Computed values

Formula & Space group & Case & Functional & Remark & Theoretical band gap [eV] & measured \\
\hline
ZrGe$_{2}$Si$_{3}$N$_{8}$ & #166 & - & B3LYP & - & 2.58 & - \\
wurtzite InN & #186 & (10-10) surface, film thickness 6.2 Å & HSEsol & - & 1.34 & bulk InN (P63mc): band gap = 0.7 eV (300 K, direct) \\
cubic CsO$_{4}$Cl & #216 & (001) surface, film thickness 16.2 Å & PBE0@PBE & - & 8.08 & - \\
ordered BeBr$_{0.5}$Cl$_{1.5}$ & #8 & - & PBEsol+D3 & - & 5.76 & - \\
ordered Ba$_{0.5}$Ca$_{0.5}$F$_{2}$ & #166 & (11-20) surface, film thickness 6.3 Å & HSE06@PBE & - & 7.23 & - \\
ZnMg$_{5}$O$_{6}$ & #65 & (010) surface, film thickness 12.7 Å & GGA-PBEsol & - & 2.39 & - \\
ordered MgTe$_{0.25}$Se$_{0.75}$ & #160 & (11-20) surface, film thickness 6.5 Å & GGA-PBE & - & 2.31 & - \\
Al$_{2}$O$_{3}$ & #152 & (0001) surface, film thickness 8.3 Å & HSE06@PBE & - & 5.28 & bulk Al2O3 (phase not stated): band gap = 8.7 eV (approximate value) \\
ordered In$_{0.5}$Ga$_{0.5}$AlO$_{3}$ & #146 & - & r²SCAN & - & 3.93 & - \\
zinc-blende GaN & - & (110) surface, film thickness 11.3 Å & BLYP & - & 1.44 & bulk GaN (sphalerite, F-43m): band gap = 3.27 eV \\
TiZrHfSe$_{6}$ & #146 & isolated sheet, 1-layer & PBE+D3(BJ) & doubtful: the gap is so narrow that the bands may be crossed or inverted & 0.03 & - \\
NbTa$_{2}$Ge$_{4}$Si$_{2}$ & #21 & (001) surface, film thickness 20.0 Å & GGA-PBEsol & - & 0.00 & - \\
NbYO$_{4}$ & #13 & - & HSE06@PBE & - & 5.42 & NbYO4 (C2/c): band gap = 4.1 eV (powder, absorption edge and luminescence excitation) \\
ordered In$_{0.4}$Ga$_{0.6}$As & #5 & - & HSE06@PBE & - & 0.78 & In0.4Ga0.6As (alloy, F-43m): band gap = 0.9 eV (polycrystal, direct, n-type, extrapolated to 0 K, optical absorption) \\
Li2VMoO4 & C2/m & (010) surface, 4.1 Å film & LDA & - & 0.00 & - \\
hcp Sc & #194 & (0001) surface, film thickness 20.3 Å & rSCAN & - & 0.00 & bulk Sc (P63/mmc): band gap = 0 eV (a metal, no gap) \\
ordered In$_{0.5}$Ga$_{0.5}$As & #156 & - & GGA-PBE & - & 0.00 & In0.5Ga0.5As (alloy, F-43m): band gap = 0.72 eV (polycrystal, 300 K, direct, n = 5e16 to 2.5e18 cm-3, photoconductivity) \\
AlY$_{2}$Si$_{2}$ & #71 & (100) surface, film thickness 4.1 Å & GGA-PBE & - & 0.00 & - \\
MoAs & #109 & (110) surface, film thickness 4.7 Å & GGA-PBE & - & 0.00 & - \\
InNaSe$_{2}$ & #166 & - & GGA-PBEsol & - & 1.02 & - \\
BiRbF$_{4}$ & #166 & - & r²SCAN & - & 5.23 & - \\
face-centered cubic Rh & - & (001) surface, film thickness 9.6 Å & PW91 & - & 0.00 & bulk Rh (Fm-3m): band gap = 0 eV (a metal, no gap) \\
Sn$_{2}$HfS$_{4}$Se$_{2}$ & #8 & - & HSE & - & 1.38 & - \\
ferroelectric NbLiO$_{3}$ & #161 & - & PBE0@PBE & - & 6.15 & band gap = 4.09 eV (UV absorption edge) \\